Benchmark for Magnéli phase Ti6O11 (P-1)

Volume. In the lab it is 10.57 Å³/atom (diffraction). Calculations give 10.66 Å³/atom with r2SCAN+U and 10.52 Å³/atom with DFT (r2SCAN).

Cohesive energy. Experiment gives 6.5652 eV per atom (0 K). Calculations give 6.78 eV/atom with DFT (r2SCAN).

Formation energy. Measurements give -5248.1 kJ/mol, or -3.1996 eV/atom (formation enthalpy, 298 K). Calculations give -3.003 eV/atom with SevenNet-l3i5 (machine-learned potential), -3.26 eV/atom with r2SCAN+U and -3.292 eV/atom with DFT (r2SCAN).